Computed values

CHf2Se MAX phase
functional: SCAN+rVV10
calculated bandgap: 0.00 eV

orthorhombic Sr2Cu2Ag intermetallic (Immm, No. 71)
functional: BEEF-vdW
calculated bandgap: 0.00 eV

trigonal NaSrInF6 (sodium strontium indium fluoride) (P312, No. 149), under 10 GPa pressure
functional: HSE06
calculated bandgap: 8.02 eV

rhombohedral HgIn4P4S (R3m, No. 160)
functional: HSE12s
calculated bandgap: 1.19 eV

rhombohedral Ba2Rh2Zn intermetallic (R-3m, No. 166), -1.6% isotropic strain within the (0001) plane
functional: r²SCAN
calculated bandgap: 0.00 eV

monoclinic O2P4S2SeTe (Cm, No. 8)
functional: DD-r2SCANH
calculated bandgap: 1.32 eV

tetragonal TaNbMo6 intermetallic (P4/mmm, No. 123)
functional: HISS
calculated bandgap: 0.00 eV

trigonal Ga2NP (P3m1, No. 156), ε_biax = +2.4% in the (10-10) plane, all other strains zero
functional: HSE06
calculated bandgap: 0.00 eV

trigonal Hf4S5Se5Zr (P3m1, No. 156)
functional: HISS
calculated bandgap: 1.24 eV

rhombohedral MgTe (magnesium telluride) (R-3m, No. 166)
functional: PBEsol+D3(BJ)+SOC
calculated bandgap: 1.86 eV
experimental value: MgTe (F-43m): band gap = 3.5 eV (quoted in the Experimental column of Table 1)

MnZn3Te4 (P-42m)
functional: revM11
calculated bandgap: 6.48 eV

orthorhombic BrClO2Sc2 (Pmm2, No. 25)
functional: DD-RSH-CAM
calculated bandgap: 6.59 eV

cubic Cr2Ir intermetallic (Fd-3m, No. 227)
functional: HSE06
calculated bandgap: 0.00 eV

CdI2-type S2Si, uniaxial [11-20] strain of +1%, laterally clamped
functional: HSE06+D3(BJ)
calculated bandgap: 2.16 eV

orthorhombic BaY intermetallic (Pmmn, No. 59)
functional: HSE06
calculated bandgap: 0.00 eV

cubic Li3Sb, ε_biax = +3% in the (001) plane, all other strains zero
functional: PBE0
calculated bandgap: 1.63 eV
experimental value: unstrained Li3Sb (β, Fm-3m): band gap = 1.25 eV

orthorhombic CHfN2V3 (Imm2, No. 44)
functional: HSE06
calculated bandgap: 0.00 eV

tetragonal BaScSi (barium scandium silicide) (P4/nmm, No. 129)
functional: HSE06
calculated bandgap: 0.00 eV

rhombohedral HgMg2S2Se (R3m, No. 160)
functional: HSE06
calculated bandgap: 1.60 eV

orthorhombic C6HfMoSi4 (Pmm2, No. 25)
functional: HSE06
calculated bandgap: 0.00 eV

Ta2Nb2CN (P-3m1), on the lattice of Ta2Mo2CN
functional: LDA
calculated bandgap: 0.00 eV

rhombohedral S3SeTeZn5 (R3m, No. 160), ε_biax = +3% in the (10-10) plane, all other strains zero
functional: HSE06
calculated bandgap: 0.83 eV

L12 TiIr3 (Pm-3m)
functional: HSEsol
calculated bandgap: 0.00 eV

tetragonal Mg2PtRhCu4 intermetallic (I4/mmm, No. 139)
functional: HSE06
calculated bandgap: 0.00 eV